Calculated properties

| compound | symmetry | method | volume [A^3/atom] | expt. |
|---|---|---|---|---|
| MgNi2O4 | I41/a, no. 88 | DFT (r2SCAN) | 10 | - |
| CsPbICl2 | P4/mmm, no. 123 | PET-OMAD-S (machine-learned potential) | 40 | - |
| alpha-quartz SiO2 | P3221 | non-SCC DFTB (tight binding) | 12 | volume 12.56 Å³/atom (diffraction) |
| Na2Ba6BiSbO12 | R-3, no. 148 | DFT (LDA) | 16 | - |
| KCdCl3 | Pnma, no. 62 | PET-OMAD-S (machine-learned potential) | 25 | - |
| Si | C2/m, no. 12 | MACE-MPA-0 (machine-learned potential) | 21 | Si (Fd-3m): volume 20.02 Å³/atom (300 K, diffraction) |
| ordered K0.8Na0.2Cl | Immm, no. 71 | PET-OMAD-S (machine-learned potential) | 29 | - |
| Bi3SbS2TeSe3 | Cm | rev-vdW-DF2 | 28 | - |
| Ga3AlN4 | Cm | GFN1-xTB (tight binding) | 13 | - |
| PtCu5 | Cmmm, no. 65 | DFT (PBEsol) | 12 | - |
| LaFe2Ir2As12 | C2/m | DFT (PBE) | 18 | - |
| NiFe | Pmmn, no. 59 | DFT (LDA) | 10 | NiFe (P4/mmm): volume 11.49 Å³/atom (diffraction) |
| GeSiSO3 | P1, no. 1 | DFT (PBEsol) | 17 | - |
| InGa2N3 | Cmc21, no. 36 | DFT (PBE) | 13 | - |
| GaTe | R3m | PBE+D3(BJ) | 30 | GaTe (C2/m): volume 29.94 Å³/atom (diffraction) |
| Pt2Ni3 | C2/m, no. 12 | MEAM (force field) | 13 | - |
| GeHfSn4N8 | Pm, no. 6 | DFT (PBE) | 16 | - |
| InS | R3m, no. 160 | MACE-MPA-0+D3(BJ) (machine-learned potential) | 27 | InS (Pnnm): volume 23.29 Å³/atom (diffraction) |
| Ni3RhCu2Al2 | Fmm2 | DFT (PBEsol) | 12 | - |
| ordered Hf0.5Ti0.5O2 | P-421m, no. 113 | DFT (PBE) | 12 | - |
| HfO2 | P42/nmc, no. 137 | DFT (PBEsol) | 11 | HfO2 (P21/c): volume 11.53 Å³/atom (diffraction) |
| TlGaTe2 | I4/mcm | CHGNet 0.3.0 (machine-learned potential) | 33 | volume 30.48 Å³/atom (diffraction) |
| monoclinic Cr3Te4 | - | SevenNet-0 (machine-learned potential) | 25 | - |
| BiAlS3 | P3m1 | PBE+D3(BJ) | 24 | - |